Within mBJ, orthorhombic MgZnNa$_{4}$Si$_{2}$Se$_{8}$ in Amm2 (under 1 GPa pressure) is found to have a computed VBM–CBM gap of 2.71 eV. Co2Sn3 in P63/mmc was studied in WC, where its computed VBM–CBM gap equals 0.00 eV. Within r2SCAN+SOC, monoclinic Mg$_{2}$SnO$_{4}$ in C2/m ([100] axis strained uniaxially by +1.5%) is found to have a computed VBM–CBM gap of 3.12 eV. Within HSE06+D3(BJ), 3R-TaSe$_{2}$ in R3m is found to have a computed VBM–CBM gap of 0.00 eV. Experiment gives it a band gap of 0 eV (a metal, no gap). Within evGW0@r2SCAN, rhombohedral InSe (-2.4% biaxial strain parallel to (10-10)) is found to have a computed VBM–CBM gap of 1.36 eV. Measurements on unstrained InSe (R3m) find a band gap of 1.22 eV (modulated reflectance at room temperature). IrCo5Ni4 in P3m1 was studied in DFT-r2SCAN, where its computed VBM–CBM gap equals 0.00 eV. Li5HF4 in C2/m was studied in DFT (LDA), where its computed VBM–CBM gap equals 6.10 eV. rhombohedral Mg$_{2}$Hg$_{2}$S$_{3}$Te in R3m was studied in DFT-HSE06, where its computed VBM–CBM gap equals 0.68 eV. tetragonal EuOBr in P4/nmm ([001] axis strained uniaxially by +1.6%) was studied in HSE06+D3(BJ) (remark: doubtful), where its computed VBM–CBM gap equals 2.25 eV. Within optB88-vdW, tetragonal AgPbSeF in P4/nmm is found to have a computed VBM–CBM gap of 1.31 eV. orthorhombic ZrMo$_{3}$S$_{8}$ in Imm2 (+1% biaxial strain parallel to (010)) was studied in DFT (LDA), where its computed VBM–CBM gap equals 0.00 eV. triclinic Ca$_{2}$MgTl$_{4}$Al$_{2}$ in P-1 was studied in BEEF-vdW, where its computed VBM–CBM gap equals 0.00 eV. monoclinic C$_{10}$H$_{10}$Br$_{2}$O$_{2}$ in Cc was studied in HSE06+D3, where its computed VBM–CBM gap equals 2.81 eV. MoPtPdCu in F-43m was studied in DFT-HSE06, where its computed VBM–CBM gap equals 0.00 eV. cubic NbS$_{2}$ in Pa-3 was studied in HISS, where its computed VBM–CBM gap equals 0.00 eV. Experiment gives NbS2 (2H, P63/mmc) a band gap of 0 eV (a metal, no gap). Within DFT-r2SCAN, tetragonal BaMg$_{2}$LaFe in P4/mmm is found to have a computed VBM–CBM gap of 0.00 eV.